MgScRh (space group I4mm) / LDA (remark: doubtful) / mean density of states in a window of roughly ±0.2 eV centred on EF 0.292 states/eV per atom / average Fermi velocity 2.675 10⁵ m/s
BaNiZnH6 (space group P-6m2) / PBEsol / mean density of states in a window of roughly ±0.2 eV centred on EF 0.105 states/eV per atom / Hill shear modulus 38.12 GPa / Hill-averaged Young's modulus 94.49 GPa / Poisson's ratio νH in the Hill approximation 0.239 / isotropic aggregate VP 4.716 km s⁻¹ / polycrystalline shear wave velocity 2.761 km s⁻¹
orthorhombic Ga2InAgBa (space group Imm2, #44) / r2SCAN-L / mean density of states in a window of roughly ±0.2 eV centred on EF 0.389 states/eV per atom
tetragonal PbTa2 (space group I4/mmm, #139), -3.6% biaxial strain in the (110) plane / M06-SX / mean density of states in a window of roughly ±0.2 eV centred on EF 0.235 states/eV per atom / average Fermi velocity 7.568 10⁵ m/s
VNi (space group Cmmm) / r2SCAN / mean density of states in a window of roughly ±0.2 eV centred on EF 1.255 states/eV per atom / average Fermi velocity 2.140 10⁵ m/s
orthorhombic Mo4WTa (space group Cmmm, #65) / r2SCAN / mean density of states in a window of roughly ±0.2 eV centred on EF 0.452 states/eV per atom
rhombohedral FeB2 (space group R-3m, #166) / BEEF-vdW / mean density of states in a window of roughly ±0.2 eV centred on EF 0.635 states/eV per atom
tetragonal InZnAg2 (space group I-4m2, #119) / HSE03 / mean density of states in a window of roughly ±0.2 eV centred on EF 0.247 states/eV per atom / average Fermi velocity 10.86 10⁵ m/s
hexagonal AlAuZr (space group P6_3/mmc, #194), +1.5% uniaxial strain along [11-20] / PBEsol / mean density of states in a window of roughly ±0.2 eV centred on EF 0.819 states/eV per atom / ΔE vs. the undeformed cell 1.885 meV atom⁻¹ / uniaxial tensile stress (negative in compression) 2.709 GPa
orthorhombic Ti4C3O (space group Cmmm, #65) / optPBE-vdW / mean density of states in a window of roughly ±0.2 eV centred on EF 0.343 states/eV per atom
tetragonal RuO2 (space group P4_2/mnm, #136), -0.75% biaxial strain in the (001) plane / mBEEF / mean density of states in a window of roughly ±0.2 eV centred on EF 0.472 states/eV per atom / ΔE vs. the undeformed cell 1.807 meV atom⁻¹ / average in-plane stress (tensile positive) -3.361 GPa
L10 PtCo (space group P4/mmm, #123), -1.2% uniaxial strain along [110] / r2SCAN / mean density of states in a window of roughly ±0.2 eV centred on EF 0.753 states/eV per atom / average Fermi velocity 4.625 10⁵ m/s / DOS spin polarization near EF -61.05 % / highest spin moment of any atom 2.166 μB / ΔE vs. the undeformed cell 0.921 meV atom⁻¹ / uniaxial tensile stress (negative in compression) -1.597 GPa [experimental value: PtCo (P4/mmm): ordered moment 1.7 μB (for Co, on a powder)]
tetragonal ordered AgGe0.5Sn0.5 (space group P4/mmm, #123) / SCAN+rVV10 / mean density of states in a window of roughly ±0.2 eV centred on EF 0.339 states/eV per atom
Ta3MoO6 (space group R3) / LDA+U / mean density of states in a window of roughly ±0.2 eV centred on EF 0.508 states/eV per atom
V3C2 (space group R-3c) / BLYP / mean density of states in a window of roughly ±0.2 eV centred on EF 0.719 states/eV per atom
tetragonal ZnCu3Ag2 (space group P4/mmm, #123) / HSE06 / mean density of states in a window of roughly ±0.2 eV centred on EF 0.247 states/eV per atom
hexagonal Mg3Sc (space group P6_3/mmc, #194) / PBEsol / mean density of states in a window of roughly ±0.2 eV centred on EF 0.929 states/eV per atom
tetragonal NiNbV2 (space group P4/mmm, #123) / PBEsol / mean density of states in a window of roughly ±0.2 eV centred on EF 1.484 states/eV per atom / average Fermi velocity 2.315 10⁵ m/s / Hill shear modulus 40.50 GPa / Hill-averaged Young's modulus 113.6 GPa / elastic stiffness constant C11 244.5 GPa / elastic stiffness constant C12 208.0 GPa
rhombohedral Zn3AuCa2 (space group R-3m, #166) / r2SCAN+SOC / mean density of states in a window of roughly ±0.2 eV centred on EF 0.475 states/eV per atom
orthorhombic Cu2NiIr (space group Pmm2, #25) / LDA / mean density of states in a window of roughly ±0.2 eV centred on EF 1.153 states/eV per atom / average Fermi velocity 2.500 10⁵ m/s
hexagonal PuCl3 (space group P6_3/m, #176) / BLYP+U (remark: doubtful) / mean density of states in a window of roughly ±0.2 eV centred on EF 1.127 states/eV per atom / DOS spin polarization near EF 100 %
rhombohedral Ni3Mg2As (space group R-3m, #166) / HSE06 / mean density of states in a window of roughly ±0.2 eV centred on EF 0.392 states/eV per atom
VSn3 (space group I4/mmm) / HISS / mean density of states in a window of roughly ±0.2 eV centred on EF 0.400 states/eV per atom / DOS spin polarization near EF 2.93 %
hexagonal Ag2Pt3Ba (space group P6/mmm, #191), on the lattice of BaPt3Cu2 / LDA / mean density of states in a window of roughly ±0.2 eV centred on EF 0.505 states/eV per atom